First-principles data

| formula | space group | system | expt. | functional | remark | result |
|---|---|---|---|---|---|---|
| sulvanite-type Cu3TaSe4 | P-43m | +2.4% uniaxial strain along [111], other dimensions held | - | PBEsol | - | mh* (harmonic average over directions) 0.620 m_0; strain energy per atom 2.533 meV atom⁻¹; uniaxial normal stress (compression negative) 1.512 GPa |
| PrAu2Al2 | No. 129 | ε_biax = -1.5% in the (110) plane | - | PBEsol | doubtful | density of states N(E) averaged over approximately EF ± 0.2 eV 1.705 states/eV per atom; spin polarization P close to the Fermi level 68.14 %; strain energy per atom -3.542 meV atom⁻¹ |
| TaMoCN | No. 174 | - | - | vdW-DF2 | - | density of states N(E) averaged over approximately EF ± 0.4 eV 0.190 states/eV per atom |
| Hf3ZrSe8 | No. 12 | ε_biax = -1% in the (100) plane | - | PBE+D3(BJ) | - | strain energy per atom 2.225 meV atom⁻¹; mean in-plane stress (negative in compression) -1.443 GPa |
| NaLaPt10 | No. 191 | - | - | PET-OMat-S (machine-learned potential) | - | ΔEf -0.47 eV atom⁻¹ |
| Ba2CaTeO6 | Fm-3m | at 6 GPa | - | r2SCAN+SOC | - | V/N 14.2 Å3/atom |
| NbP (niobium phosphide) | No. 109 | uniaxial [110] strain of -3% | unstrained NbP (I41md): highest zone-centre phonon = 391 cm⁻¹ (single crystal, Raman at room temperature) | PET-OMAD-S (machine-learned potential) | without LO-TO splitting | highest phonon wavenumber at q = 0 (without LO–TO splitting) 408 cm-1 |
| Zn2SSe | No. 156 | - | - | PBEsol | - | CBM effective mass 0.13 m_0 |
| Ag3SbSe3 | No. 161 | - | - | PBE | - | ΔEf -0.13 eV atom⁻¹ |
| Sn2S3Se | - | sheet | - | LDA | - | theoretical energy band gap 0.96 eV |
| GeIn3SbS7 | P3m1 | - | - | optB86b-vdW | doubtful: the gap is so narrow that the bands may be inverted | mh* (harmonic average over directions) 0.565 m_0 |
| TiSn2SiO8 | No. 156 | - | - | PBEsol | - | CBM effective mass 0.73 m_0 |
| TiO2 (titanium dioxide) | No. 180 | (11-20) in-plane biaxial strain of -4.5%, no out-of-plane cell relaxation | - | Buckingham (force field) | - | strain energy per atom 44.75 meV atom⁻¹; mean in-plane stress (negative in compression) -7.810 GPa |
| SnZnSSe | - | sheet, on the lattice of SnCdSSe | - | PBEsol | - | lowest zone-center optical phonon frequency (negative if imaginary) 65.28 cm-1 |
| Ru2Co4InAl | R-3m | - | - | SCAN | - | density of states N(E) averaged over approximately EF ± 0.2 eV 0.358 states/eV per atom; spin polarization P close to the Fermi level 11.05 %; max. atomic spin moment ms 1.747 μ_B |
| Ga4PAs2Sb | No. 8 | - | - | PBEsol | - | bulk modulus K 65 GPa |
| Hg3S2Se | No. 119 | - | - | PET-OMat-S (machine-learned potential) | - | G_VRH 16.04 GPa; Young's modulus (Voigt–Reuss–Hill average) 43.15 GPa; stiffness matrix element C11 74.38 GPa; stiffness matrix element C12 24.18 GPa; stiffness matrix element C13 40.48 GPa; stiffness matrix element C33 57.88 GPa |
| Si5GeN8 | No. 6 | uniaxial [010] strain of -2.4% | - | PBEsol | doubtful | mh* (harmonic average over directions) 5.896 m_0 |
| IrCo2 | No. 71 | ε_biax = +3% in the (010) plane | - | PBE | - | density of states N(E) averaged over approximately EF ± 0.4 eV 1.508 states/eV per atom; max. atomic spin moment ms 1.392 μ_B; strain energy per atom 23.01 meV atom⁻¹; mean in-plane stress (negative in compression) 9.300 GPa |
| NiHfO3 | No. 148 | - | - | PET-OMat-S (machine-learned potential) | - | bulk modulus K 163 GPa |
| InGa3Te4 | No. 156 | ε_biax = +2% in the (0001) plane | - | PBE+D3(BJ) | - | strain energy per atom 5.208 meV atom⁻¹; mean in-plane stress (negative in compression) 1.314 GPa |
| Hf2RuNiSi2 | No. 166 | - | - | LDA | - | ΔEf -0.41 eV atom⁻¹ |
| Ti6SeS5 | No. 187 | - | - | PET-OMat-S (machine-learned potential) | - | bulk modulus K 133 GPa |
| ZrPd6Ge3Si3 | No. 187 | - | - | PET-OMat-S (machine-learned potential) | without LO-TO splitting | highest phonon wavenumber at q = 0 (without LO–TO splitting) 385 cm-1 |
| RePBr | P-6m2 | - | - | rVV10 | - | ΔEf 0.27 eV atom⁻¹ |
| Ti2WNiSi4 | No. 6 | (100) in-plane biaxial strain of -3%, no out-of-plane cell relaxation | - | PBEsol | - | theoretical energy band gap 0.00 eV |
| Ba2Zr2N3F3 | No. 99 | - | - | PBE | - | a-axis lattice constant 4.310 Å; unit cell dimension c 9.453 Å; crystal density 5.259 g/cm³; ⟨dNN⟩ 2.259 Å; smallest first-neighbour distance of nitrogen 1.909 Å; largest N–ligand distance in the first coordination shell 2.181 Å |
| Hf3Fe6Sn2C | No. 164 | - | - | LDA | doubtful: it includes the strain energy of another functional's geometry | ΔEf 0.03 eV atom⁻¹ |
| SnGeSe2 | No. 36 | - | - | LDA | - | ΔEf -0.27 eV atom⁻¹ |
| Mg2ZrHfO6 | No. 123 | - | - | r2SCAN | - | CBM effective mass 0.29 m_0 |
| IrCoSi4 | No. 166 | P = 1.5 GPa | - | optB88-vdW | - | density of states N(E) averaged over approximately EF ± 0.2 eV 0.371 states/eV per atom |
| Li3Ag3Sn2 | No. 25 | ε_biax = -1% in the (001) plane | - | r2SCAN | - | V/N 17.8 Å3/atom |